According to rigid-ion Morse (force field), tetragonal SrTiO3 (space group I4/mcm) (remark: doubtful) has a volume of 12 A^3/atom. As measured, it has a volume of 11.84 Å³/atom (diffraction).
At the PBE level, trigonal LiCa2Ag3 (space group P-3m1, No. 164) shows a density of 4.836 g/cm³, an average distance from each atom to its closest neighbor of 3.071 angstrom, a lattice parameter along the a axis of 5.106 angstrom, a unit-cell edge length c of 6.244 angstrom, a Li–neighbour distance averaged over the 8 closest atoms of 3.138 angstrom and a Ca–neighbour distance averaged over the 8 closest atoms of 3.122 angstrom.